DFT results

We ran HSE06 on TiAl3-type VPt3 and found that its formation energy is -0.58 eV per atom. In the lab, it shows a formation enthalpy of -110 kJ/mol, or -0.284 eV/atom (direct synthesis calorimetry at 1473 K).
When B2 LaMg [Pm-3m] is calculated with r²SCAN+D4, the formation energy is -0.14 eV per atom. When it is measured, the formation enthalpy is -17.991 kJ/mol, or -0.093232 eV/atom (298 K).